{"compound": "CdGeP2 chalcopyrite", "system": "gap: HSE06, wavelength: 589, thickness: 500", "experiment": "electronic permittivity 9.85 (chalcopyrite)", "method": "r²SCAN with independent particles and HSE06's gap", "spread of the onset of absorption between polarisations [eV]": 0.23, "absorption coefficient at 589 nm [per μm]": 3.00, "limiting solar efficiency of a film 500 nm thick [%]": 23.9, "electronic permittivity by independent particles": 10.06}
{"compound": "F5 K2 Sb1", "space_group": "Cmcm, orthorhombic", "method": "r²SCAN+rVV10", "formation energy [eV/atom]": -2.87}
{"compound": "Al2 Mg6 Si1", "space_group": "P-62m, hexagonal", "method": "r2SCAN", "net magnetic moment [μB/atom]": 0.00}
{"compound": "SmThN2Cl", "space_group": "P3m1", "system": "temperature: 300", "method": "Boltzmann equation in PET-OMat, on a structure that the potential relaxed and DFT didn't", "mean lattice thermal conductivity at 300 K by the Boltzmann equation in a learned potential [W/(m K)]": 6.53, "lattice thermal conductivity in its best direction at 300 K by the Boltzmann equation in a learned potential [W/(m K)]": 9.02, "lattice thermal conductivity in its worst direction at 300 K by the Boltzmann equation in a learned potential [W/(m K)]": 1.55, "ratio of the best direction's lattice thermal conductivity to the worst's at 300 K by the Boltzmann equation in a learned potential": 5.81, "mean lattice thermal conductivity with one isotope of each element at 300 K by the Boltzmann equation in a learned potential [W/(m K)]": 6.64, "mean width of the phonons, as a share of their frequency, at 300 K by the Boltzmann equation in a learned potential [%]": 1.5}
{"compound": "Lu3B2N4", "space_group": "Immm", "method": "r²SCAN, from the optical spectrum", "plasma energy of the free electrons [eV]": 3.14}
{"compound": "Ag5 Ca1 P1", "space_group": "P4/nmm, tetragonal", "system": "compare: mixture", "method": "PBEsol against the same mixture", "energy in PBEsol above the mixture of its competing phases [meV per atom]": 49}
{"compound": "Ga1 N1 Th1", "space_group": "Cmcm, orthorhombic", "method": "r2SCAN", "formation energy [eV/atom]": -1.28}
{"compound": "NiAs-type NbS", "method": "PBEsol", "phonon-limited resistivity at 300 K [μΩ cm]": 34.5}
{"compound": "Be1 Na1 Sb1", "space_group": "P6_3/mmc, hexagonal", "system": "temperature: 300, grain: 50", "method": "Boltzmann equation in PET-MAD, on a structure that the potential relaxed and DFT didn't", "share of the lattice thermal conductivity that is tunnelling between modes at 300 K by the Boltzmann equation in a learned potential [%]": 0.0, "share of the heat-carrying phonons' scattering that is by four-phonon collisions at 300 K by the Boltzmann equation in a learned potential [%]": 19, "free path beyond which half of the heat is carried at 300 K by the Boltzmann equation in a learned potential [nm]": 39.1, "mean lattice thermal conductivity in grains of 50 nm at 300 K by the Boltzmann equation in a learned potential [W/(m K)]": 4.6}
{"compound": "Er1 Mg2 Na1", "space_group": "Fm-3m, cubic", "method": "r2SCAN", "density [g/cm³]": 3.68, "states at Fermi level [per eV per atom]": 0.84}
{"compound": "Ag3 O4", "space_group": "Cmmm, orthorhombic", "experiment": "Ag3 O4 (P21/c): volume 12.84 Å³/atom (diffraction)", "method": "r2SCAN", "volume [Å³/atom]": 13.2}
{"compound": "As1 Sr2", "space_group": "I4/mmm, tetragonal", "method": "PBEsol", "ratio of the highest to the lowest resistivity by direction": 5.67, "phonon-limited resistivity at 300 K along the best direction [μΩ cm]": 58.54, "resistivity at 300 K of a square wire 8 nm wide [μΩ cm]": 106.2, "Drude lifetime of the electrons at 300 K [fs]": 25.5, "plasma energy in PBEsol [eV]": 1.54, "phonon-limited resistivity at 77 K by Ziman's formula [μΩ cm]": 16.76}
{"compound": "Ga1 Ni5 Pd1 Te2", "space_group": "I4mm, tetragonal", "method": "r2SCAN", "volume [Å³/atom]": 15.4}
{"compound": "K1 Li12 Na1 S7", "space_group": "P-6, hexagonal", "system": "gap: G0W0", "method": "the Bethe-Salpeter equation (on r²SCAN's bands)", "binding energy of the lowest singlet exciton by the Bethe-Salpeter equation [eV]": 0.427, "height of the first bright exciton above the lowest singlet [meV]": 0.000, "separation of the lowest singlet from the first that isn't dark [meV]": 0.000, "total oscillator strength of the first bright exciton [per nm³]": 0.78, "best-polarised oscillator strength of the first bright exciton [per nm³]": 2.3, "height of the lowest singlet exciton above the lowest triplet [meV]": 50.2}
{"compound": "K3 S4 Sb1", "space_group": "Fmm2, orthorhombic", "method": "r²SCAN+rVV10", "net magnetic moment [μB/atom]": 0.00}
{"compound": "N6 Th1", "space_group": "P6_3/m, hexagonal", "method": "r2SCAN", "density [g/cm³]": 4.16, "energy above competing phases [meV/atom]": 443, "cohesive energy [eV/atom]": 5.13, "states at Fermi level [per eV per atom]": 0.61}
{"compound": "C3 Lu2 N6", "space_group": "C2/m, monoclinic", "method": "HSE06", "computed least direct gap [eV]": 5.04}
{"compound": "In1 Li4 Mg1 Sn4", "space_group": "P4/mmm, tetragonal", "method": "r2SCAN", "volume [Å³/atom]": 21.2}
{"compound": "Ca1 Ga1 Mg2 N3", "space_group": "Imm2, orthorhombic", "method": "r2SCAN", "static dielectric constant": 12.1}
{"compound": "Ag1 Bi1 Br2 S1", "space_group": "Cmcm, orthorhombic", "method": "optB86b-vdW", "formation energy [eV/atom]": -0.49}
{"compound": "Ba1 Ga1 H1 Pb1", "space_group": "P3m1, trigonal", "method": "PBE", "volume [Å³/atom]": 25.8}
{"compound": "As1 Li1 O4 Rb2", "space_group": "Cmc2_1, orthorhombic", "method": "r2SCAN", "computed band gap [eV]": 4.58}
{"compound": "C3 Li4 N4 Zn2", "space_group": "I-4m2, tetragonal", "method": "r2SCAN", "formation energy [eV/atom]": -0.39}
{"compound": "WMo2B2", "space_group": "P4/mbm", "method": "r2SCAN", "formation energy [eV/atom]": -0.36}
{"compound": "Al1 B2 Li1", "space_group": "R-3m, rhombohedral", "method": "r2SCAN", "volume [Å³/atom]": 10.9}
{"compound": "Be2 Nd1 Pt3", "space_group": "P6/mmm, hexagonal", "method": "r²SCAN+rVV10, from the Fermi surface", "mean plasma frequency [eV]": 5.47}
{"compound": "Bi1 K1 Nb2 O7", "space_group": "P1, triclinic", "method": "HSE06", "static dielectric constant": 22.7}
{"compound": "TlF-I", "space_group": "P4/nmm, tetragonal", "method": "the Bethe-Salpeter equation (on r²SCAN's bands)", "binding energy of the lowest singlet exciton by the Bethe-Salpeter equation [eV]": 0.335, "height of the first bright exciton above the lowest singlet [meV]": 0.000, "total oscillator strength of the first bright exciton [per nm³]": 5.50}
{"compound": "Mg1 Te3 Th1", "space_group": "Cmcm, orthorhombic", "method": "r²SCAN+rVV10", "volume [Å³/atom]": 30.3}
{"compound": "InHSe2", "space_group": "Cmc21", "method": "vdW-DF-cx", "volume [Å³/atom]": 22.6}
{"compound": "NiAs-type IrTe", "method": "r²SCAN+rVV10", "formation energy [eV/atom]": 0.07}
{"compound": "SrSn2P2", "space_group": "R-3m", "method": "HSE06", "volume [Å³/atom]": 26.0}